We ran PBEsol on α-LiGaO2 and found that its mean atomic volume is 8.9 Å³/atom. Experiment gives LiGaO2 (Pna21) a volume of 10.75 Å³/atom (diffraction). We ran PBEsol on VW (I41/amd) and found that its mean atomic volume is 14.4 Å³/atom. We ran PET-OMat-S (machine-learned potential) on HfSiC2 (R3m) (+0.5% uniaxial strain along [1-100]) and found that its mean atomic volume is 13.4 Å³/atom. We ran PBE on Ca2ZrPbO6 (P4/mmm) and found that its mean atomic volume is 14.5 Å³/atom. We ran PBE on PtIrGeSi (Pmn21) (-1% uniaxial strain along [010]) and found that its mean atomic volume is 15.6 Å³/atom. When ordered W0.25Mo0.75S2 (Imm2) ((010) in-plane biaxial strain of -1.5%) is calculated with MACE-MPA-0+D3(BJ) (machine-learned potential), the mean atomic volume is 17.5 Å³/atom. We ran PBE on WP2 (Cmc21) ((100) in-plane biaxial strain of +0.5%) and found that its mean atomic volume is 15.0 Å³/atom. In the lab, unstrained WP2 (Cmc21) shows a volume of 14.64 Å³/atom (diffraction). We ran rev-vdW-DF2 on Mo3VSe4Te4 (Cm) (+1% [100] uniaxial strain) and found that its mean atomic volume is 22.8 Å³/atom.